ordered Ga$_{0.5}$Al$_{0.5}$P$_{0.5}$As$_{0.5}$ (P3m1) (+0.5% isotropic strain within the (0001) plane) was studied in GFN1-xTB (tight binding), where its strain-induced change in total energy equals 0.485 meV/atom and its mean in-plane normal stress in the tension-positive convention equals 0.689 GPa.
Within PBEsol, VO$_{2}$(B) (C2/m) is found to have a density ρ of 4.145 g/cm3, a mean NN distance of 1.805 Å, an a of 11.88 Å, a unit-cell edge length b of 3.703 Å, a lattice parameter c of 6.320 Å and a β (conventional cell) of 107.0 degrees. Measurements on it find a density of 4.05 g/cm³ (VO2(B)) and a = 12.03, b = 3.69, c = 6.42 Å (powder, on the paper's own axes).
HfSnZr$_{2}$O$_{6}$Se$_{2}$ (Fmm2) was studied in PBEsol, where its density ρ equals 6.619 g/cm3, its mean NN distance equals 2.104 Å, its a equals 7.258 Å, its unit-cell edge length b equals 7.558 Å, its lattice parameter c equals 13.42 Å and its average distance from the Se site to its 2 nearest neighbors equals 2.567 Å.
Cu4OS (P-43m) was studied in r2SCAN+rVV10, where its mean atomic volume equals 16 Å^3/atom.
Within PBEsol, YSc$_{6}$N$_{7}$ (R$\bar{3}$m) (-1% isotropic strain within the (0001) plane) is found to have an electronic DOS in a window of about ±0.4 eV centered on the Fermi energy of 0.045 states/eV per atom, a strain-induced change in total energy of 3.623 meV/atom and a mean in-plane normal stress in the tension-positive convention of -4.834 GPa.
Within PBEsol, hcp Sc (P6$_{3}$/mmc) (at 3 gigapascals) is found to have an a of 3.227 Å, a lattice parameter c of 4.994 Å, a density ρ of 3.315 g/cm3, a mean NN distance of 3.116 Å, a minimum first-shell coordination distance d$_{min}$ of Sc of 3.116 Å and a distance from scandium to the furthest atom in its first coordination sphere of 3.227 Å. When Sc (hcp, P63/mmc) at ambient pressure is measured, a = 3.31, c = 5.26 Å (298 K). When Sc (hex, P63/mmc) at ambient pressure is measured, the density is 2.99 g/cm³.
Within PBEsol, ordered TiPtGe$_{0.5}$Si$_{0.5}$ (P$\bar{4}$m2) is found to have a reciprocal of the direction-averaged inverse hole effective mass of 0.698 m_e, a polycrystalline shear modulus in the Voigt-Reuss-Hill approximation of 69.18 GPa, a modulus of elasticity (Hill average) of 183.3 GPa, a C$_{11}$ of 280.5 GPa and a C$_{12}$ of 98.86 GPa.
Within RPBE, CaIn$_{2}$P$_{2}$ (P6$_{3}$/mmc) is found to have a ΔE$_{f}$ of -0.6 eV atom⁻¹.